Simulation summary

Experimentally, Cu2ZnI4 (I-42m) has a band gap of 3.1 eV (film, optical absorption). With HSE06, we obtain for Cu2ZnI4 (I-42m) a calculated width of the largest electronic gap close to EF of 3.099 eV and a calculated energy separation between the highest filled and lowest empty states of 3.099 eV. With TASK, we obtain for a neutral Ga vacancy (site 2 of 8) in Ga8Se3S5 (P1) (32-atom cell) (remark: doubtful) a calculated width of the largest electronic gap close to EF of 1.536 eV. Calculations on a neutral Ge vacancy (site 2 of 2) in SnGe3Se8 (C2) (36-atom cell) with TASK yield a calculated width of the largest electronic gap close to EF of 1.535 eV and a calculated energy separation between the highest filled and lowest empty states of 1.535 eV. Calculations on a Br dopant on a Se site (BrSe) (4-fold site) in BaScCuSe3 (Cmcm) (1 in every 18 substituted) with HSE06 yield a calculated width of the largest electronic gap close to EF of 1.555 eV and a calculated energy separation between the highest filled and lowest empty states of 0.000 eV. Calculations on Sb substituting for Nb in palmierite-type Ba3Nb2O8 (R-3m) (1 in 4) with HISS yield a calculated width of the largest electronic gap close to EF of 6.213 eV and a calculated energy separation between the highest filled and lowest empty states of 6.213 eV. Calculations on a Ga dopant on an Al site (GaAl) (site 2 of 2) in ZnAl2SeTe3 (P1) (with 25% gallium) with TASK yield a calculated width of the largest electronic gap close to EF of 2.173 eV and a calculated energy separation between the highest filled and lowest empty states of 2.173 eV. With HSEsol, we obtain for a neutral Zr vacancy (VZr) in a sheet of ZrF4 (40 atoms per supercell) a calculated width of the largest electronic gap close to EF of 4.013 eV, a calculated energy separation between the highest filled and lowest empty states of 0.506 eV, a total spin magnetic moment of the cell of 4 Bohr magnetons and a largest atomic spin magnetic moment of 0.509 Bohr magnetons. Experimentally, LiTaO3 (R3c) has a band gap of 4.53 eV (powder, diffuse reflectance). Calculations on ferroelectric LiTaO3 (R3c) with HSE06 yield a calculated width of the largest electronic gap close to EF of 5.247 eV and a calculated energy separation between the highest filled and lowest empty states of 5.247 eV. Calculations on a neutral Te-on-Se antisite defect (TeSe) (site 2 of 3) in ordered GaTe0.125Se0.375S0.5 (Pm) (32 atoms per supercell) with rVV10 yield a calculated width of the largest electronic gap close to EF of 0.472 eV and a calculated energy separation between the highest filled and lowest empty states of 0.472 eV. With optB88-vdW, we obtain for a P dopant on a Se site (PSe) (3-fold site) in BiSb5Se2Te7 (P3m1) (1 in every 6 substituted) a calculated width of the largest electronic gap close to EF of 0.328 eV and a calculated energy separation between the highest filled and lowest empty states of 0.000 eV. Calculations on O substituting for S in Ag2Al2STe3 (C2) (1 in 4) with r2SCAN yield a calculated width of the largest electronic gap close to EF of 1.769 eV and a calculated energy separation between the highest filled and lowest empty states of 1.769 eV. With HSE06, we obtain for a neutral P interstitial in Al6PAsSb4 (P1) (48-atom cell) a calculated width of the largest electronic gap close to EF of 1.085 eV, a calculated energy separation between the highest filled and lowest empty states of 1.085 eV, a total spin magnetic moment of the cell of 1 Bohr magnetons and a largest atomic spin magnetic moment of 0.306 Bohr magnetons. With RS-DDH, we obtain for ZrSnS3Se (P3m1) a calculated width of the largest electronic gap close to EF of 1.181 eV and a calculated energy separation between the highest filled and lowest empty states of 1.181 eV. With HSE06, we obtain for Cd2HgZn3Te6 (Pm) a calculated width of the largest electronic gap close to EF of 1.362 eV and a calculated energy separation between the highest filled and lowest empty states of 1.362 eV. Calculations on a neutral K self-interstitial (K_i) in K3BiAs6Se12 (P-3) (44 atoms per supercell) with AM05 yield a calculated width of the largest electronic gap close to EF of 1.278 eV and a calculated energy separation between the highest filled and lowest empty states of 0.000 eV. With PBEsol, we obtain for InAl4P2As3 (Imm2) a calculated width of the largest electronic gap close to EF of 1.134 eV and a calculated energy separation between the highest filled and lowest empty states of 1.134 eV.